At the r²SCAN+rVV10 level, HBr adsorbed on Ru(0001), with a full layer of H in fcc hollows (coverage 0.99 per nm², intact) shows a Bader net charge on the adsorbed molecule or its fragments of -0.04 e and a ΔΦ_ads of 0.37 eV.
According to rev-vdW-DF2, the dissociation of CH3NH* into CH2NH* and H* on Si-terminated hexagonal MoSi2(10-11) (remark: this method missed its lab check) has a barrier height from the adsorbed reactant to the transition state of 1.38 eV.
At the optB88-vdW//rev-vdW-DF2 level, O2* on Si-terminated IrSi(011) (setting with b < a < c) (remark: the same calculation in rev-vdW-DF2 missed its lab check on binding energies; some starts fell apart, so it may be short-lived) shows a free energy of adsorption with harmonic vibrational contributions at 200 °C and 10 Pa of -1.15 eV, a free energy of adsorption with harmonic vibrational contributions at 300 °C and 10 Pa of -0.91 eV and a free energy of adsorption with harmonic vibrational contributions at 400 °C and 10 Pa of -0.66 eV.
At the HISS level, Al on C's site in C (space group Fd-3m) (net spin 2 μB at charge +1 and 1 μB at charge 0) (remark: the carrier changes its orbital on the way; such barriers missed their lab check, and real ones can be far lower) shows a Marcus activation energy for hole capture by the defect in charge state 0 of 0.01 eV.
According to DFT-r2SCAN, Sn4Zr5 (space group P6_3/mcm, No. 193) has a lattice parameter along the a axis of 8.824 Å and a c of 5.963 Å. As measured, it has a = 8.765 Å (hexagonal Ti5Ga4-like filled Mn5Si3 type (Ti5Si4 type in paper), powder XRD).
At the DFT-r2SCAN level, wurtzite Al0.67Sc0.33N with B on 16.7% of the cation sites ((0001) film at 0% biaxial strain, one quasi-random Al24Sc16B8N48 cell) (remark: not checked against measurements) shows a longitudinal sound velocity v_33^D of 8.53 km/s.
At the optB88-vdW on rev-vdW-DF2 geometries level, an ordered monolayer of the aminosilane C16H21NSi (O-H* + R-SiMe2(NMe2) → O-SiMe2R* + HNMe2, R = biphenyl-4-yl) on hydroxylated α-quartz SiO2(0001) (9.7 geminal silanols/nm²) (1.95 molecules per nm², 2 per cell) (remark: this kind of calculation missed its lab check; such changes were mostly too negative) shows a coating-induced work function change Δφ from the vacuum level shift under flat-band conditions of -0.79 eV.
At the HSE06 on r²SCAN+rVV10 geometries level, Mg+Zr co-substituted AlN in the zinc blende structure (cation site fractions: Mg 8.33%, Zr 8.33%) (stress-free, one quasi-random Al40Mg4Zr4N48 cell) (remark: not checked against measurements) shows an energy difference from the wurtzite phase, E − E_wurtzite of 60.2 meV per formula unit.
According to r²SCAN-D4//ωB97X-D3(BJ), gaseous Si(CF3)F (name: fluoro(trifluoromethyl)silicon) (remark: this method's mean absolute error is over its lab check's limit) has an AEA of 1.60 eV.
At the HSE06-D3(BJ)//r²SCAN+rVV10 level, the reaction OH* + Hacac → acac* + H2O (Hacac = acetylacetone (enol)) on amorphous Al2O3 with 7.2 OH/nm² (1.11 nm² cell) (remark: not checked against measurements; one patch of a glass that a learned potential made; the slab has a lower form) shows an E(separated products) − E(separated reactants), with the surface annealed of -0.47 eV.
According to PBE0-D3(BJ)//ωB97X-D3(BJ), the gas-phase dissociative electron attachment e⁻ + Hhfac → CF3CCHC(O)CF3 + OH⁻ (parent molecule: hexafluoroacetylacetone (enol)) (remark: not checked against measurements) has a thermochemical threshold at 0 K of 3.60 eV.
At the CCSD(T)//PBE0-D3(BJ) level, the gas-phase reaction Mg(OEt)2 → Mg(OH)(OEt) + C2H4 (remark: not checked against measurements) shows a ΔH‡ (298 K), one step of 261.4 kJ/mol.
According to RPBE//r²SCAN+rVV10, the reaction SiH3CH3(g) → SiH2CH3* + H* (dissociative adsorption) at the two atoms of one dimer (bare Si and bare Si) on clean Si(001)-2×1, with one Ga atom just under the site (2.36 nm² cell) (remark: not checked against measurements) has an E_ads before reaction (negative = bound) of 0.09 eV and a reaction energy from separated reactants to product of -1.62 eV.
At the ωB97M-V//ωB97X-D3(BJ) level, the gas-phase ion-pair formation e⁻ + nPrNH2 → CH3CH2CHNH2⁺ + H⁻ + e⁻ (parent molecule: propylamine) (remark: not checked against measurements) shows a thermochemical threshold at 0 K of 8.58 eV.
At the r²SCAN+rVV10 level, tungsten vacancy in free-standing single-layer 2H-WS2 (remark: such values missed their lab check) shows an ε(+1/0) − E_v of -0.17 eV, an E_c − ε(+1/0) of 2.14 eV, a Fermi-level position of the +1/0 charge-state transition, with the vacuum level as zero of -6.12 eV, an ε(0/-1) − E_v of 1.12 eV, an E_c − ε(0/-1) of 0.85 eV and a Fermi-level position of the 0/-1 charge-state transition, with the vacuum level as zero of -4.83 eV.
According to dielectric-dependent range-separated hybrid r²SCAN, Ni replacing one Pd atom in isolated 1L pentagonal PdS2 has a lowest-energy charge state for a mid-gap Fermi level of 0.00 e, a stable charge state, max. of 0.00 e and a smallest stable q (signed) of -1 e.